Q: What does PBE give for neutral antisite In on the Ga sublattice (site 1 of 2) in AlGaIn2N4 (Cm) (32-atom supercell, referenced to the pure elements)?
A: The formation energy is 0.90 eV.

Task: estimate the PBE result for a (100) film of GaAl3 (about 13 Å thick ({211} on the underlying cubic axes), with Si for the outermost Ga).
Answer: average distance from each atom to its closest neighbor 2.753 Å, out-of-plane distance between the outermost atoms 11.82 Å and substituent–host NN distance in the slab 2.662 Å

Q: What does MACE-MPA-0 (machine-learned potential) give for ilmenite-type lithium metatantalate?
A: The ΔEf is -2.84 eV/atom.
As measured, LiTaO3 (rhombohedral, R3c) has a formation enthalpy of -1416 kJ/mol, or -2.935 eV/atom (powder, 298 K, oxide melt solution calorimetry with thermochemical cycle).

Q: What does PET-OMat-S (machine-learned potential) give for P at the S position (site 2 of 4) in MoW3S4Te4 (Pm) (substituted fraction x = 1/8) (remark: doubtful: it includes the strain energy of another functional's geometry)?
A: The ΔE_sub is 1.34 eV.